PET-OMat-S (machine-learned potential) gives TiNbCrN3 [Imm2] (remark: without LO-TO splitting) a highest zone-center phonon of 575 cm-1.

GGA-PBE predicts that Si4TiV [Amm2] has a formation energy of -0.42 eV/atom.

GGA-PBEsol predicts that alpha-PbO2-type O2Si has a volume of 7.7 Å³/atom. In experiments on O2Si (P3121), the volume is 12.56 Å³/atom (diffraction).

GGA-PBEsol gives Na2CO3 [C2/m] (+2% biaxial strain in the (010) plane, other dimensions held) an electron effective mass of 0.61 m_e.

DFT-LDA gives anti-Ruddlesden–Popper Ca4As2O [I4/mmm] an elastic constant C33 of 127.1 GPa, an elastic constant C44 of 41.62 GPa, a Poisson's ratio (Hill average) of 0.207, a longitudinal speed of sound in a polycrystal of 5.991 km/s, a transverse speed of sound in a polycrystal of 3.640 km/s and an elastic Debye temperature of 430.2 K.

GGA-PBEsol gives AgAl3Cu2O6 [C2/m] an electron effective mass of 0.62 m_e.

GGA-PBEsol predicts that A15 Nb3Si [Pm-3n] has a formation energy of -0.42 eV/atom.

GGA-PBE gives a nanosheet of S3SeSn2 (+0.75% biaxial strain in its plane) an energy relative to the unstrained cell of 1.158 meV/atom and a mean in-plane stress, positive in tension of 0.600 N/m.

GGA-PBEsol gives KRbAu2O4 [Amm2] (remark: doubtful) a lattice constant a of 6.070 Å, a lattice constant b of 4.510 Å and a mean distance to the nearest neighbour of 2.199 Å.

LDA (VWN) gives C15 Al2Ca a density of states within about 0.2 eV of the Fermi level of 0.465 states/eV per atom.

GGA-PBEsol predicts that HfO6Sr2Ti [P4/mmm] (at 12 GPa) has a lattice constant a of 5.534 Å, a lattice constant c of 3.944 Å, a density of 6.841 g/cm³, a mean distance to the nearest neighbour of 2.095 Å, a shortest distance from O to its first shell of neighbours of 1.900 Å and a longest distance from O to its first shell of neighbours of 2.014 Å.

HSE06@PBE predicts that HgS2Zn [Cm] (-1.5% uniaxial strain along [010]) has a calculated band gap of 1.41 eV.